Computed values

* CaPbF4 (P4/nmm): PBE+D3(BJ) calculated minimum direct band gap 4.215 eV
* zinc-blende CdTe (F-43m), -1.6% uniaxial strain along [001]: HSE calculated minimum direct band gap 1.424 eV; vs experimental value: unstrained CdTe (zincblende, F-43m): band gap = 1.49 eV (298 K, direct)
* Ge2As2Te5 (P-3m1), ε_biax = +1.5% in the (0001) plane: HSE06@PBE (remark: doubtful: the step to a band edge, which was taken from another method's bands, may not hold here) calculated minimum direct band gap 0.567 eV
* K6ZnS4 (P6_3mc): GGA-PBEsol calculated minimum direct band gap 2.039 eV
* CdSiCS (P3m1), ε = -1.5% along [0001], all other strain components zero: HSE calculated minimum direct band gap 2.183 eV
* CsRbLi4Cl6 (C2/m), ε_biax = -0.5% in the (001) plane: HSE06@PBE calculated minimum direct band gap 6.447 eV
* LaYGa2O6 (R32): GGA-PBEsol calculated minimum direct band gap 3.900 eV
* SiO2 (Fd-3m), at 1.5 GPa: GW (G0W0 from PBE) calculated minimum direct band gap 8.483 eV; vs experimental value: SiO2 (P42/mnm) at ambient pressure: optical gap = 8.75 eV (single crystal, 290 K, optical absorption threshold)
* K4P3Br3 (Cm), pressurized to 4.5 GPa: HSE06@PBE calculated minimum direct band gap 1.744 eV
* 4H-ZnS: LDA calculated minimum direct band gap 2.095 eV; vs experimental value: band gap = 3.85 eV (4H)
* Ga2AlP3 (Cc), +1.5% strain applied along the [001] axis: GGA-PBE calculated minimum direct band gap 2.031 eV
* WSn2 (P6_422): GGA-PBEsol (remark: doubtful: the gap is so narrow that the bands may be crossed or inverted) calculated minimum direct band gap 0.408 eV
* ordered InGa0.5Al0.5O3 (R3), (0001) biaxial strain, ε_∥ = +1.6%, ε_⊥ = 0: PBE0@PBE calculated minimum direct band gap 4.062 eV
* hexagonal Na3P: HSE03 calculated minimum direct band gap 0.941 eV
* Si3Ge2C3 (Cmm2), (001) biaxial strain, ε_∥ = +1.5%, ε_⊥ = 0: GGA-PBEsol (remark: doubtful: the gap is so narrow that the bands may be crossed or inverted) calculated minimum direct band gap 0.064 eV
* w-BN, ε_biax = +1% in the (10-10) plane: HSE06+D3(BJ) calculated minimum direct band gap 9.881 eV; vs experimental value: BN (hexagonal (h-BN), P63/mmc): smallest direct gap = 6.4 eV (film, 300 K, photocurrent spectroscopy)
* HfSSe (P3m1), -1.5% strain applied along the [0001] axis: HSE06@PBE calculated minimum direct band gap 2.538 eV
* Ba2AgSb (Fm-3m), ε_biax = +0.5% in the (110) plane: HSE06@PBE calculated minimum direct band gap 0.943 eV
* HgS (P63mc): HSEsol calculated minimum direct band gap 0.343 eV; vs experimental value: HgS (α (cinnabar, hexagonal), P3121): band gap = 2.0 eV
* antifluorite Li2Te, pressurized to 0.5 GPa: HSE06@PBE calculated minimum direct band gap 4.005 eV
* ordered Si0.5Ge0.5 (Pmna), +4.5% [100]/[010] shear strain: GFN1-xTB (tight binding) (remark: doubtful: the gap is so narrow that the bands may be crossed or inverted) calculated minimum direct band gap 0.277 eV
* Sn3S4Se2 (C2/m), ordered, space group C2/m, 44% unlike pairs: mBJ calculated minimum direct band gap 1.619 eV
* CsHgBr3 (P63/mmc): HSE calculated minimum direct band gap 2.562 eV; vs experimental value: CsHgBr3 (trigonal noncentrosymmetric, P32): band gap = 3.0 eV (powder, UV-vis diffuse reflectance)
* wurtzite AlN (P63mc): BLYP calculated minimum direct band gap 4.213 eV; vs experimental value: band gap = 6.0 eV (hexagonal)
* BiSbTe3 (R3m), -1.5% strain applied along the [11-20] axis: PBE+D3(BJ) (remark: doubtful: the gap is so narrow that the bands may be crossed or inverted) calculated minimum direct band gap 0.078 eV
* NaBaZrBiO6 (F-43m): HSE06@PBE calculated minimum direct band gap 3.195 eV
* ZnSiO3 (C2/m): PBE0@PBE calculated minimum direct band gap 5.336 eV
* Zr4S2Se3Te3 (P3m1): HSE calculated minimum direct band gap 0.488 eV
* ScGa2AlSe6 (R3): HSE calculated minimum direct band gap 1.650 eV
* vacancy-ordered double perovskite Rb2SnCl6: r2SCAN0 calculated minimum direct band gap 4.902 eV; vs experimental value: optical gap = 4.42 eV (powder, diffuse reflectance)
* NaInCl4 (R-3m), pressurized to 3 GPa: LDA calculated minimum direct band gap 2.437 eV
* ZnPb3O4 (P4mm), ε = +1% along [100], all other strain components zero: HSE06@PBE calculated minimum direct band gap 2.736 eV